crystal & symmetry & system & experiment & method & remark & result \\
\hline
SnWO5 & Pm & +3.6% uniaxial strain along [001], other dimensions held & - & DFT (PBE) & - & energy relative to the unstrained structure 7.385 meV/atom; tension-positive uniaxial stress 4.377 GPa \\
orthorhombic tridymite (silicon dioxide) & C2221, No. 20 & uniaxial strain ε = +2% along [010] & - & DFT (PBE) & - & energy relative to the unstrained structure 1.191 meV/atom; tension-positive uniaxial stress 1.411 GPa \\
CdHgZnS3 & Imm2 & - & - & DFT (PBEsol) & - & formation energy per atom -0.52 eV atom⁻¹ \\
W3MoS8 & - & sheet, -1% uniaxial strain in its plane, at right angles to a shortest lattice vector & - & DFT (PBE) & - & VBM depth below vacuum 5.63 eV \\
Cu2NiSn & Pm, No. 6 & [001]–[010] shear strain: +1.5% & - & LDA (VWN) & - & density of states within about 0.2 eV of the Fermi energy 0.433 states/eV per atom \\
Sn4S2SeTe & Pm & on the lattice of Ge4S2SeTe & - & DFT-LDA & - & calculated E_gap 0.00 eV \\
CaF2-type cobalt disilicide & - & under biaxial strain of -1.5% in the (111) plane, other dimensions fixed & - & SevenNet-l3i5 (machine-learned potential) & without LO-TO splitting & ω_max(Γ) 322 cm^-1 \\
Hf2TiVO8 & Pm, No. 6 & +0.75% (010) biaxial strain & - & DFT (PBEsol) & - & total magnetic moment per atom 0.08 μB per atom \\
ThFe2 & Fd-3m & - & ThFe2 (I4/mmm): volume = 26.69 Å³/atom (diffraction) & PET-OMat-S (machine-learned potential) & - & volume 16.7 A^3/atom \\
Ba4Ta2O9 & P63/m & +1.2% biaxial strain in the (0001) plane & - & DFT (PBEsol) & - & out-of-plane strain ε_⊥ for the (0001) orientation -1.308 % \\
3C-silicon carbide & - & - & smallest direct gap = 6.0 eV (cubic, 300 K) & GW (G0W0 from PBE) & - & calculated smallest direct gap 5.610 eV \\
ε-hafnium dihydride & - & - & - & r2SCAN meta-GGA & - & Θ_D (elastic) 244.8 K \\
Li6SbBi & R-3m, No. 166 & +0.5% (0001) biaxial strain & - & HSE06@PBE & - & calculated smallest direct gap 1.672 eV \\
SnPb7 & Pmm2, No. 25 & - & - & DFT (PBE) & - & theoretical density 7.558 g/cm^3; mean NN distance 3.016 Å; lattice constant a 4.944 Å; unit cell dimension b 9.905 Å; cell length c 7.040 Å; mean Pb-site bond distance (CN = 4) 3.044 Å \\
ordered AlSb0.25As0.75 & P-43m, No. 215 & +0.75% (001) biaxial strain & - & PBE0 & - & calculated E_gap 2.05 eV \\
V2O5 (vanadia) & I4/mmm, No. 139 & pressure: 2 GPa & V2O5 (rhombic, Pmmn) at ambient pressure: density = 3.357 g/cm³ (291 K) & r2SCAN meta-GGA & - & lattice constant a 4.934 Å; cell length c 8.643 Å; theoretical density 2.871 g/cm^3; mean NN distance 1.771 Å; mean V-site bond distance (CN = 5) 1.783 Å \\
Na4AgAlSn2 & C2/m & - & - & DFT (PBEsol) & doubtful & density of states within about 0.2 eV of the Fermi energy 0.155 states/eV per atom \\
GaAlP2 & P3m1 & - & - & DFT (PBEsol) & - & static k value 11.5 \\
ordered Mg0.5Zn0.5O & R3m, No. 160 & pressure: 3 GPa & - & DFT (PBE) & - & wavenumber of the lowest-lying optical phonon at the Brillouin zone centre (negative if imaginary) 116.8 cm^-1; mean clamped-ion dielectric constant 3.789 \\
GeSi3C & Cm, No. 8 & - & - & DFT (PBEsol) & - & lattice constant a 18.57 Å; unit cell dimension b 3.545 Å; cell length c 5.097 Å; theoretical density 3.475 g/cm^3; mean NN distance 2.065 Å; conventional unit-cell parameter β 105.9 deg \\
MnFePtCo & P4mm, No. 99 & - & - & DFT (PBEsol) & - & volume 12.6 A^3/atom \\
YCd4PO4 & P4/mmm & - & - & DFT (PBE) & doubtful: the k-mesh, or the interpolation on it, may be too coarse & DOS at the Fermi level 0.015 states/eV per atom \\
ordered Sn0.5Ge0.5Te & R-3m, No. 166 & - & - & HSE03 & - & calculated smallest direct gap 0.431 eV \\
CuVO2S & P4/mmm, No. 123 & - & - & DFT (PBE) & - & theoretical density 4.492 g/cm^3; mean NN distance 2.099 Å; lattice constant a 3.604 Å; cell length c 5.083 Å; mean Cu-site bond distance (CN = 4) 2.548 Å \\